Simulation summary

1. rhombohedral Zr2Sn6AsTe15 (space group R3m): PBEsol lattice constant a 7.917 Å, c 40.69 Å
2. orthorhombic Ga2AlN3 (space group Immm): PBEsol lattice constant a 2.947 Å, unit cell dimension b 4.166 Å, c 8.844 Å, crystal density 6.375 g/cc, mean NN distance 2.066 Å, shortest nearest-neighbor distance 2.049 Å
3. tetragonal Mg2SnSiN4 (space group I-4), C_{N}, 1 out of 20: PBE lattice constant a 4.755 Å, c 8.920 Å, d_avg (doped site to nearest atom) 1.856 Å, change in average atomic volume 0.891 %
4. SnSi3Ge4 (space group Amm2), Bi substituting for Ge (next to 4 Si), under -2.4% of biaxial strain in the (010) plane ({110} on the underlying cubic axes), 6.25% Bi: PBE lattice constant a 3.969 Å, unit cell dimension b 8.414 Å, c 11.26 Å, mean dopant-site bond length (CN = 4) 2.723 Å, change in average atomic volume 2.187 %
5. Pt (space group Fm-3m): PBEsol lattice constant a 3.916 Å; vs experiment: a = 3.923 Å (fcc, 298 K, X-ray diffraction)
6. HfZrMo2C4 (space group C2/m): PBEsol lattice constant a 10.51 Å, unit cell dimension b 3.152 Å, c 5.464 Å, crystal density 9.497 g/cc, mean NN distance 2.206 Å, lattice parameter β (conventional cell) 99.98 °
7. Pt2SSeTe2 (space group P3m1): PBEsol lattice constant a 3.872 Å, c 9.697 Å, crystal density 9.973 g/cc, mean NN distance 2.566 Å, shortest nearest-neighbor distance 2.502 Å
8. tetragonal ordered Hf0.5Zr0.5O2 (space group I41/a), N_{O}, 12.5% N-doped: r²SCAN lattice constant a 5.154 Å, c 10.34 Å, mean dopant-site bond length (CN = 2) 2.146 Å, change in average atomic volume 2.149 %
9. orthorhombic Mn2InB2 (space group Cmmm): PBEsol lattice constant a 2.864 Å, unit cell dimension b 12.42 Å, c 2.873 Å, crystal density 8.004 g/cc, mean NN distance 2.064 Å, average distance from Mn to its 6 nearest neighbors 2.126 Å
10. trigonal ZrTa2C3 (space group P-3m1): r²SCAN lattice constant a 3.213 Å, c 15.74 Å
11. rhombohedral In4AlP3Sb2 (space group R3m): PBEsol lattice constant a 4.284 Å, c 52.53 Å, crystal density 4.910 g/cc, mean NN distance 2.546 Å, shortest nearest-neighbor distance 2.364 Å
12. orthorhombic La3Sn7 (space group Cmmm): LDA lattice constant a 4.527 Å, unit cell dimension b 25.57 Å, c 4.616 Å, crystal density 7.754 g/cc, mean NN distance 3.191 Å, shortest nearest-neighbor distance 3.021 Å; vs experiment: a = 4.578, b = 26.284, c = 4.68 Å (polycrystal, powder X-ray diffraction, on the paper's own axes)
13. rhombohedral ordered Ge1.5Si1.5N4 (space group R-3m), Bi_{Si} (4-fold site), 1 out of 6: PBE lattice constant a 5.828 Å, c 14.33 Å, mean dopant-site bond length (CN = 4) 2.123 Å, change in average atomic volume 7.557 %
14. orthorhombic ordered Ge1.5Si1.5C (space group Pmm2): PBEsol lattice constant a 3.414 Å, unit cell dimension b 3.567 Å, c 20.39 Å
15. tetragonal ordered PbS0.25Se0.75 (space group P4/mmm): r²SCAN lattice constant a 4.332 Å, c 12.28 Å
16. trigonal Mg2CdZnO4 (space group P3m1): PBE lattice constant a 3.368 Å, c 10.90 Å, crystal density 4.506 g/cc, mean NN distance 2.015 Å, shortest nearest-neighbor distance 1.980 Å